DFT results

[DFT (r2SCAN)] phase III potassium nitrate: cell volume per atom = 15.1 A^3/atom [experiment: volume = 15.04 Å³/atom (123 K, diffraction)]
[DFT (r2SCAN)] ScPt4Ga (space group P4/mmm): cell volume per atom = 15.4 A^3/atom